Calculated properties

According to DFT-PBE, Ta<sub>3</sub>Nb<sub>2</sub>VN<sub>6</sub> [P3, No. 143] has a N(E) within ~0.4 eV of E<sub>F</sub> of 0.177 states/eV per atom and a mixing energy relative to TaVN<sub>2</sub> and TaNbN<sub>2</sub> in the P-6 structure of 1.361 meV/atom. According to vdW-DF, the point defect Cd<sub>Zn</sub> in Ta<sub>2</sub>ZnS<sub>4</sub> [P-3m1, No. 164] (1-in-4 replacement) (remark: doubtful: it includes the strain energy of another functional's geometry) has a substitution energy of 0.57 eV. At the AM05 level, ordered Mn<sub>3</sub>Al<sub>0.5</sub>Ga<sub>0.5</sub>C [Fm-3m, No. 225] shows a maximum site-projected spin moment of 1.386 Bohr magnetons. According to DFT-PBEsol, MoP<sub>4</sub> [C2/c, No. 15] has a minimum nearest-neighbour distance of 2.194 Å. According to r2SCAN+rVV10, the PtNi<sub>2</sub>CuAl<sub>6</sub>(11-20) surface [P3m1, No. 156] (8.2 Å thick film) has an E<sub>vac</sub> − E<sub>F</sub> of 4.86 eV. According to r2SCAN+rVV10, the point defect Ge<sub>P</sub> (site 2 of 2) in B<sub>5</sub>P<sub>3</sub>As<sub>2</sub> [Imm2, No. 44] (1-in-9 replacement) (remark: doubtful: it includes the strain energy of another functional's geometry) has a substitution energy of 2.10 eV. According to DFT-r2SCAN, the neutral point defect Li<sub>i</sub> in La<sub>5</sub>YO<sub>9</sub> [Cm, No. 8] (30-atom supercell, referenced to the pure elements) (remark: doubtful: it includes the strain energy of another functional's geometry) has an E<sub>form</sub> of 2.10 eV. According to DFT-PBEsol, the ordered In<sub>0.5</sub>Ga<sub>0.5</sub>P(11-20) surface [P3m1, No. 156] (6.0 Å thick film) has an E<sub>surf</sub> of 0.69 J/m2. According to DFT (LDA), the CrTiN<sub>2</sub>(110) surface [P4/mmm, No. 123] (8.3 Å thick film) has a N(E) within ~0.2 eV of E<sub>F</sub> of 0.557 states/eV per atom, a degree of spin polarisation around E<sub>F</sub> of 33.78 % and a maximum site-projected spin moment of 2.429 Bohr magnetons. According to PW91, the CuBiTeSe(010) surface [Pmc2<sub>1</sub>, No. 26] (4.4 Å thick film) has a conduction band minimum below the vacuum level of 3.83 eV. At the PBEsol+SOC level, the Lu(0001) surface [P6<sub>3</sub>/mmc, No. 194] (10.7 Å thick film) shows a calculated energy band gap of 0.00 eV. In experiments on bulk Lu (P63/mmc), the band gap is 0 eV (a metal, no gap). At the DFT-PBEsol level, the neutral point defect Li<sub>i</sub> in ordered LiTa<sub>0.5</sub>Nb<sub>0.5</sub>O<sub>3</sub> [R3, No. 146] (40-atom supercell) (remark: doubtful) shows a net spin magnetization integrated over the cell of 0.164 Bohr magnetons and a maximum site-projected spin moment of 0.040 Bohr magnetons. According to MACE-MPA-0 (machine-learned potential), GaBP<sub>2</sub> [P3m1, No. 156] (remark: without LO-TO splitting) has a highest-frequency Γ mode without LO–TO splitting of 517 1/cm. At the LDA (VWN) level, a sheet of TiPtSTe3 [Pm] (1 layer) shows a N(E) within ~0.2 eV of E<sub>F</sub> of 0.280 states/eV per atom. According to PET-OMAD-S (machine-learned potential), the ordered Mg<sub>0.5</sub>Zn<sub>0.5</sub>O(110) surface [P4/mmm, No. 123] (6.4 Å thick film) has an E<sub>surf</sub> of 0.82 J/m2. At the DFT-PBEsol level, BaSrHfSnO6 [P2/m] shows an electron effective mass m* of 0.36 mₑ. According to DFT-r2SCAN, the Zr<sub>4</sub>CN<sub>3</sub>(010) surface [C2/m, No. 12] (6.5 Å thick film) (remark: doubtful: it includes the strain energy of another functional's geometry) has an E<sub>surf</sub> of 3.05 J/m2. At the PW91 level, the (100) surface of CoCuSi2 [Pmn21] (12.0 Å film) (remark: doubtful: it includes the strain energy of another functional's geometry) shows an E<sub>surf</sub> of 1.78 J/m2. According to DFT-PBEsol, the In<sub>2</sub>GaSb<sub>3</sub>(11-20) surface [P3m1, No. 156] (6.8 Å thick film) has an E<sub>surf</sub> of 0.48 J/m2. According to DFT-PBE, the neutral point defect v<sub>Sr</sub> in MgCu2-type SrAl<sub>2</sub> [Fd-3m, No. 227] (24-atom supercell, Al-rich conditions) (remark: doubtful: it includes the strain energy of another functional's geometry) has an E<sub>form</sub> of 1.07 eV. According to DFT-PBEsol, Li<sub>3</sub>Al<sub>2</sub>GaO<sub>6</sub> [C2/m, No. 12] has an electron effective mass m* of 0.52 mₑ. At the optB88-vdW level, a two-dimensional crystal of BN [P-6m2, No. 187] (2L) (remark: doubtful) shows an ionization potential of 6.17 eV. At the SevenNet-0 (machine-learned potential) level, Ga<sub>4</sub>AlP<sub>4</sub>N [Cm, No. 8] shows a heat of formation of -0.36 eV/atom. At the DFT-PBEsol level, the neutral point defect H<sub>i</sub> in α-cristobalite SiO<sub>2</sub> (24-atom supercell) shows a largest atomic shift in the host crystal of 0.034 Å.